Simulation summary

We ran DFT-PBEsol on MgLaInSiO$_{6}$ in I$\bar{4}$ and found that its volume per atom is 10.5 A^3/atom.
When MgGa$_{2}$GeN$_{4}$ in Amm2 is calculated with DFT-PBEsol, the volume per atom is 11.7 A^3/atom.
When La2YIn3Se4S2 in P-1 is calculated with DFT-PBEsol, the volume per atom is 28.3 A^3/atom.
We ran MACE-MPA-0 (machine-learned potential) on marcasite FeS$_{2}$ in Pnnm and found that its volume per atom is 13.3 A^3/atom. Measurements on it find a volume of 13.61 Å³/atom (diffraction).